[GLLB-SC] chalcopyrite ZnSiP2 [I-42d], -1% biaxial strain in the (100) plane: calculated smallest direct gap = 2.103 eV; vs lab value: unstrained ZnSiP2 (chalcopyrite, I-42d): smallest direct gap = 2.98 eV (A transition, pseudodirect material)
[DFT (LDA)] copper zinc iodide (Cu2ZnI4) [I-42m]: calculated smallest direct gap = 1.639 eV; vs lab value: Cu2ZnI4 (I-42m): band gap = 3.1 eV (film, optical absorption)
[DFT-PBEsol] HfSiO4 [I41/amd], +2% biaxial strain in the (100) plane: calculated smallest direct gap = 5.593 eV
[DFT-HSE06] lanthanum strontium tin oxide (La2SrSnO6) [R-3]: calculated smallest direct gap = 5.885 eV
[DFT-HSE06] Al4As3P [P-4m2], biaxially strained by +3% in the (001) plane, cell otherwise fixed: calculated smallest direct gap = 2.052 eV
[DFT-r2SCAN] BaBrLuO6 [P312], at 3 GPa: calculated smallest direct gap = 1.720 eV
[revTPSS] hafnium zirconium tin selenide (HfZrSnSe6) [P312], biaxially strained by -1.5% in the (0001) plane, cell otherwise fixed (remark: doubtful: the gap is so narrow that the bands may be crossed or inverted): calculated smallest direct gap = 0.285 eV
[DD-r²SCANH+SOC] S3SeZn4 [P-4m2]: calculated smallest direct gap = 3.456 eV
[DFT-HSE06] MgSe3Te2Zn4 [Cm], ε_biax = -1% in the (001) plane: calculated smallest direct gap = 2.212 eV
[DFT (LDA)] 2H-S2Sn: calculated smallest direct gap = 1.679 eV; vs lab value: smallest direct gap = 2.88 eV (CdI2 type, single crystal, forbidden direct transitions, optical absorption)
[DFT-HSE06] AgPS4Sn [Imma]: calculated smallest direct gap = 1.336 eV
[DFT-HSE06] intermetallic ScRhZn4 [F-43m], uniaxially strained by +2.4% along [001], zero transverse strain: calculated smallest direct gap = 0.837 eV